1. tetragonal SrCuGaN (space group P4/nmm): DFT (PBEsol) lowest ω_opt(Γ) (< 0 if imaginary) 86.17 cm-1, e-ph resistivity at 300 K (I ∥ ab) 18.16 μΩ-cm, e-ph resistivity at 300 K (I ∥ c) 131.3 μΩ-cm, electron-phonon coupling parameter 0.420, mean free path le of conduction electrons at 300 K 9.323 nm
2. BeZnTe2 (space group R3m), +4.5% biaxial strain in the (0001) plane: r2SCAN meta-GGA strain-induced change in total energy 34.65 meV atom⁻¹, average in-plane stress (σxx + σyy)/2 (tensile > 0) 4.499 GPa
3. hexagonal CoNi5 (space group P-62m): SevenNet-0 (machine-learned potential) elastic constant C44 69.13 GPa, ν (Hill average) 0.333, polycrystalline longitudinal elastic wave velocity vl 6.089 km/s, transverse elastic wave velocity in the polycrystal 3.049 km/s, elastic-constant Debye temperature TD 459.3 K
4. monoclinic Pb2BiNbO6 (space group C2/m): r2SCAN meta-GGA computed Eg 2.07 eV
5. Ag3TiF7 (space group R3m): TASK CBM effective mass 0.97 m0
6. tetragonal Ag2CdSnSe4 (space group I-42m): DFT (PBEsol) mean atomic volume 27.2 A^3/atom
7. MgZnO2 (space group P4/mmm), -1.5% uniaxial strain along [110]: optB88-vdW computed minimum direct band gap 2.787 eV; vs experiment: MgZnO2 (alloy, P63mc): band gap = 4.5 eV (film)
8. tetragonal LaCuAl6 (space group P4/mmm): HSE06 hybrid DFT (remark: doubtful: it includes the strain energy of another functional's geometry) ΔHf -0.34 eV/atom
9. triclinic RbScGeBr5Cl (space group P1): PET-OMat-S (machine-learned potential) transverse elastic wave velocity in the polycrystal 1.240 km/s, elastic-constant Debye temperature TD 124.1 K
10. trigonal HgZn3Se2Te2 (space group P3m1), uniaxial [11-20] strain of +1.5%: SevenNet-0+D3(BJ) (machine-learned potential) mean atomic volume 27.0 A^3/atom
11. 1T-TiSe2, uniaxial [11-20] strain of +1.2%: r2SCAN+D3(BJ) average Poisson strain -0.303 %
12. TiNbMoCu (space group F-43m): DFT (PBEsol) elastic constant C44 70.14 GPa, ν (Hill average) 0.373, polycrystalline longitudinal elastic wave velocity vl 5.557 km/s, transverse elastic wave velocity in the polycrystal 2.499 km/s, elastic-constant Debye temperature TD 338.9 K
13. cubic Na3LuO3 (space group Pm-3m): OFR2 computed minimum direct band gap 1.430 eV
14. cubic ScGa3 (space group Fm-3m): HISS computed Eg 0.00 eV; vs experiment: ScGa3 (Pm-3m): band gap = 0 eV (a metal, no gap)
15. tetragonal TiRuNiAl (space group P4mm): DFT (PBEsol) ΔHf -0.67 eV/atom
16. BaZrN2 (space group P4/nmm): HSE06 hybrid DFT lowest ω_opt(Γ) (< 0 if imaginary) 76.87 cm-1